DFT results

1. TiGeO4 [Cmmm]: DFT-PBE theoretical E_g^dir 1.254 eV
2. cubic calcium magnesium rhodium oxide CaMgRh4O8 [F-43m]: DFT-PBE (remark: doubtful) static dielectric constant κ 11.0
3. Ni [Fm-3m]: DFT-PBE electronic density of states near the Fermi level (within about 0.2 eV) 1.581 states/eV per atom, Fermi velocity averaged over the Fermi surface 2.976 10⁵ m/s, spin polarisation in the vicinity of the Fermi level -78.96 %, maximum site-projected spin moment 0.697 μ_B [observed: ordered moment 0.62 μB (for Ni, neutron scattering)]
4. wurtzite AlAs(10-10) slab [P63mc], 3.4 Å slab: PBE+D3(BJ) theoretical E_g^dir 2.626 eV [observed: bulk AlAs (zinc blende, F-43m): smallest direct gap 3.03 eV (300 K)]